At the r2SCAN level, LaPd2O4 [I41/a] (remark: the magnetic order is undecided) shows a largest atomic moment of 0.13 μB, a magnetisation of 0.06 T, a size of the spin polarisation at Fermi level of 28 % and a lead of parallel spins over the best other order of 4 meV per magnetic atom.

According to r²SCAN+U, Ni$_4$AlGeO$_8$ [R3m] has a shear modulus of 91 GPa and a Young's modulus of 237 GPa.

At the r2SCAN level, La$_3$O$_4$ [R$\bar{3}$m] shows a density of 6.10 g/cm³, an energy above competing phases of 36 meV/atom, a cohesive energy of 6.78 eV/atom and a states at Fermi level of 0.14 per eV per atom.

According to r2SCAN, MoFe$_3$Al$_6$Si$_2$ [R$\bar{3}$m] has a volume of 13.8 Å³ per atom.

According to PBEsol, Zr$_{12}$Co$_4$C$_{11}$N [Pmmm] has a largest atomic moment of 1.02 μB, a magnetisation of 0.00 T, a size of the spin polarisation at Fermi level of 0.00 % and a lead of parallel spins over the best other order of -19 meV per magnetic atom.

At the PBEsol level, Nb$_4$V$_3$Mn$_{11}$(10$\bar{1}$4) surface [P$\bar{3}$m1] shows a surface energy of 3.18 J/m².

According to r²SCAN+U, CoPd$_2$HfO$_6$ [C2/m] has a formation energy of -1.69 eV per atom.

According to r²SCANh, vanadia [Pnma] has a volume of 12.8 Å³ per atom. Experiment gives V2O5 (Pmmn) a volume of 12.80 Å³/atom (292 K, diffraction).

According to r²SCAN+U, NiIn2O5 [C2/m] has a formation energy of -1.46 eV per atom.

According to r2SCAN, Ti$_6$Mn$_5$Ir [Immm] has a bulk modulus of 122 GPa.

At the r²SCAN+rVV10 level, B31 manganese monophosphide shows a largest atomic moment of 2.19 μB, a magnetisation of 0.00 T, a size of the spin polarisation at Fermi level of 0.00 % and a lead of parallel spins over the best other order of -20.8 meV per magnetic atom. In the lab, it shows an ordered moment of 1.3 μB (for Mn) and a saturation moment per atom of 0.645 μB (0 K).

According to r2SCAN, Sr$_2$ZnSiS$_5$ [P2$_1$/c] has a volume of 24.1 Å³ per atom.

At the r2SCAN level, Ti$_2$InC$_2$ [I4/mmm] shows a net magnetic moment of 0.00 μB per atom.

According to derived from diffusion Monte Carlo on cohesion (with LDA's fixed nodes) and from the RPA on formation and cohesion (on r²SCAN's orbitals), disodium oxide [Fm$\bar{3}$m] has a shortfall of the RPA's cohesive energy of 0.12 eV per atom.

According to r2SCAN, MgFeAg2 [Fm-3m] has a formation energy of 0.17 eV per atom.

According to PBEsol, A15 triniobium aluminide(210) surface has a surface energy of 2.27 J/m².

According to r2SCAN, Ni$_{18}$GaO$_{38}$ [R$\bar{3}$] has a volume of 10.2 Å³ per atom.

According to r²SCAN+rVV10, GaSiAsO$_5$ [R3] has a density of 3.86 g/cm³, an energy above competing phases of 57 meV/atom and a cohesive energy of 5.31 eV/atom.

According to r2SCAN, gallium(I) oxide [P$\bar{1}$] has a formation energy of -1.13 eV per atom. Experimentally, Ga2O (phase not stated) has a formation enthalpy of -85 kcal/mol (298 K).

According to r2SCAN, monoclinic gallium(II) telluride has a volume of 32.1 Å³ per atom. Experiment gives it a volume of 29.94 Å³/atom (diffraction).

According to r²SCAN+U, V$_3$AsO$_8$ [P$\bar{4}$2$_1$m] has a largest atomic moment of 1.19 μB, a magnetisation of 0.09 T, a size of the spin polarisation at Fermi level of 9 % and a lead of parallel spins over the best other order of -15 meV per magnetic atom.

According to r²SCAN+rVV10, Au$_2$SnMoS$_6$ [P1] has a formation energy of -0.43 eV per atom.

At the r2SCAN level, Ti$_4$Co$_8$Sn$_3$Si [I4/mmm] shows a largest atomic moment of 1.22 μB, a magnetisation of 0.44 T, a size of the spin polarisation at Fermi level of 100 % and a lead of parallel spins over the best other order of 120 meV per magnetic atom.

At the r²SCAN+rVV10 level, Sc$_2$Te$_2$S [P2$_1$/m] shows a volume of 26.3 Å³ per atom.

According to r2SCAN, V$_3$Fe$_3$Sn$_4$ [P4/mmm] has a largest atomic moment of 3.03 μB, a magnetisation of 0.42 T, a size of the spin polarisation at Fermi level of 5 % and a lead of parallel spins over the best other order of 4 meV per magnetic atom.

At the r2SCAN level, Sc$_2$TiMn [Fm$\bar{3}$m] shows a volume of 20.4 Å³ per atom.

According to r2SCAN, BaV$_2$Sb$_2$ [Pmm2] has a density of 5.96 g/cm³, an energy above competing phases of 75 meV/atom, a cohesive energy of 3.88 eV/atom and a states at Fermi level of 0.43 per eV per atom.

According to HSE06+D3, Fe$_2$PdS$_4$ [P2$_1$/c] has a largest atomic moment of 3.26 μB, a magnetisation of 0.00 T and a lead of parallel spins over the best other order of -213 meV per magnetic atom.

According to r2SCAN, ZrTi$_2$Ni$_3$As [Pmm2] has a formation energy of -0.65 eV per atom.

At the r2SCAN level, Nb$_2$PdSn$_2$ [Imma] shows a formation energy of -0.27 eV per atom.

At the r²SCAN+rVV10 level, Ag$_2$ZnIn [P4/mmm] shows a shear modulus of 23 GPa and a Young's modulus of 64 GPa.

According to r2SCAN, TiNb$_4$Te$_2$S$_6$ [P6$_3$/mmc] has a density of 5.63 g/cm³, a cohesive energy of 5.26 eV/atom and a states at Fermi level of 0.344 per eV per atom.